{"formula": "Mo4BeC2", "sg": "Cmcm", "xc": "DFT (r2SCAN)", "shear modulus G [GPa]": 138, "Young's modulus (Y) [GPa]": 354}
{"formula": "monoclinic Ca3AlN3", "sg": "#14", "xc": "DFT (r2SCAN)", "ion-clamped dielectric constant (r²SCAN)": 5.27}
{"formula": "Pd5CuBi2", "sg": "Pmma", "xc": "DFT (r2SCAN)", "width of the spectral range with hyperbolic behavior [eV]": 0.00, "chroma C*": 3, "L*": 80.1, "redness (a*)": 0.00, "b* color value (+ yellow, − blue)": 3, "minimum plasma energy over polarizations [eV]": 3.21}
{"formula": "monazite-type CaSO4", "sg": "#14", "xc": "DFT (r2SCAN)", "density [g/cm3]": 3.17, "energy above the lowest-energy combination of other phases [meV per atom]": 14, "atomization energy per atom [eV per atom]": 5.11, "expt.": "CaSO4 (Cmcm): cohesive energy = 2887.8 kJ/mol (298 K, enthalpy of atomisation at 298.15 K); CaSO4 (orthorhombic, Cmcm): density = 2.96 g/cm³ (298 K)"}
{"formula": "Ba4SrHf5O15", "sg": "R-3m", "xc": "G0W0 from r²SCAN, with spin-orbit coupling where it matters, at 300 K", "hole DOS effective mass (G0W0) [m_e]": 5.14}
{"formula": "monoclinic BaCrTeO6", "sg": "#5", "xc": "DFT (r2SCAN)", "maximum local magnetic moment [Bohr magnetons]": 1.64, "magnetic polarization J [T]": 0.00, "lowest energy among non-FM spin configurations, referenced to FM [meV per magnetic atom]": -4}
{"formula": "Cu(NH3)Cl", "sg": "I213", "xc": "DFT (r2SCAN)", "cell volume per atom [Å3/atom]": 12.2, "expt.": "volume = 12.41 Å³/atom (146 K, diffraction)"}
{"formula": "monoclinic Na4PbSi2Se6", "sg": "#5", "xc": "r²SCAN+rVV10", "remark": "without LO-TO splitting", "highest Γ-point phonon frequency [cm^-1]": 524}